DFT results

cubic Sr2CrSnO6 [Fm-3m] was studied in r2SCAN+rVV10 (remark: doubtful: it includes the strain energy of another functional's geometry), where its formation energy equals -2.63 eV per atom.

Within PBEsol, Mg2ZnSi2 [P2/c] is found to have a formation energy of 0.07 eV per atom.

Cs5Sr2As3 [I4/mmm] was studied in PBEsol (remark: doubtful: it includes the strain energy of another functional's geometry), where its formation energy equals -0.71 eV per atom.

Within SevenNet-l3i5 (machine-learned potential), rhombohedral Nb3V3As2 [R32] is found to have a formation energy of -0.34 eV per atom.

Within PBE, tetragonal Mo2HfCN2 [I4/mmm] (remark: doubtful: it includes the strain energy of another functional's geometry) is found to have a formation energy of -0.41 eV per atom.

Within SevenNet-l3i5 (machine-learned potential), orthorhombic CrMnAs2 [Pnnm] is found to have a formation energy of -0.26 eV per atom.

Al2PAs [R3m] was studied in PBE+D3(BJ), where its formation energy equals -0.52 eV per atom.

orthorhombic HfZrGe2O8 [C222] was studied in r²SCAN, where its formation energy equals -2.66 eV per atom.

Within PBE, trigonal TiSi3C4 [P3m1] (remark: doubtful: it includes the strain energy of another functional's geometry) is found to have a formation energy of -0.20 eV per atom.

tetragonal BaPbTi2O6 [P4mm] was studied in MACE-MPA-0 (machine-learned potential), where its formation energy equals -2.84 eV per atom.

Within PW91, trigonal WSiC2 [P3m1] (remark: doubtful: it includes the strain energy of another functional's geometry) is found to have a formation energy of 0.22 eV per atom.

Ga5AlAs5Bi [P3m1] was studied in PBE, where its formation energy equals -0.27 eV per atom.

Within r2SCAN+rVV10, rhombohedral In2TeSe [R3m] is found to have a formation energy of -0.53 eV per atom.

hexagonal PaN [P6_3mc] was studied in rev-vdW-DF2, where its formation energy equals -1.27 eV per atom.

Within MACE-MPA-0 (machine-learned potential), cubic ReNiGe [F-43m] is found to have a formation energy of 0.45 eV per atom.

tetragonal Ga2AsSb [P-4m2] was studied in PBE, where its formation energy equals 0.03 eV per atom.

tetragonal LiLaTa2O7 [I-4m2] was studied in r²SCAN, where its formation energy equals -3.22 eV per atom.

Within PBE+D3(BJ), VMoS4 [P-6m2] is found to have a formation energy of -1.01 eV per atom.

trigonal As2PCl [P3m1] was studied in r2SCAN+rVV10 (remark: doubtful: it includes the strain energy of another functional's geometry), where its formation energy equals -0.04 eV per atom.

Within r²SCAN, cubic TiMo [Pm-3m] is found to have a formation energy of -0.01 eV per atom.

Within PBE, Pb3HfTi2O9 [Cmmm] (remark: doubtful: it includes the strain energy of another functional's geometry) is found to have a formation energy of -2.31 eV per atom.

rhombohedral Ga4AsSb3 [R3m] was studied in SevenNet-0 (machine-learned potential), where its formation energy equals -0.17 eV per atom.

Within rSCAN, NaNO2 [Imm2] (remark: doubtful: it includes the strain energy of another functional's geometry) is found to have a formation energy of -0.95 eV per atom. Measurements on NaNO2 (Imm2) find a formation enthalpy of -359 kJ/mol (298 K, tabulated standard enthalpy).

AuScTi2O6 [Pmm2] was studied in PBEsol, where its formation energy equals -2.50 eV per atom.

Within PBEsol, SrMnSi [P4/nmm] is found to have a formation energy of -0.31 eV per atom.

hexagonal Ge3Si [P-6m2] was studied in PBEsol, where its formation energy equals 0.03 eV per atom.

Within PBE, cubic CuCr2O4 [Fd-3m] is found to have a formation energy of -1.63 eV per atom. In the lab, CuCr2O4 (tetragonal, I41/amd) shows a formation enthalpy of -1.9149 eV/atom (298 K).

Within r²SCAN, Sr2SnTiO6 [P4/mmm] is found to have a formation energy of -2.95 eV per atom.

monoclinic MoV3Se8 [C2/m] was studied in TPSS (remark: doubtful: it includes the strain energy of another functional's geometry), where its formation energy equals -0.55 eV per atom.

hexagonal TiHfSi [P6_3/mmc] was studied in PBE, where its formation energy equals -0.55 eV per atom.

monoclinic Li2CoGeO4 [P2/m] was studied in WC, where its formation energy equals -1.75 eV per atom.

trigonal CuBSe2 [P3m1] was studied in PBEsol (remark: doubtful: it includes the strain energy of another functional's geometry), where its formation energy equals 0.09 eV per atom.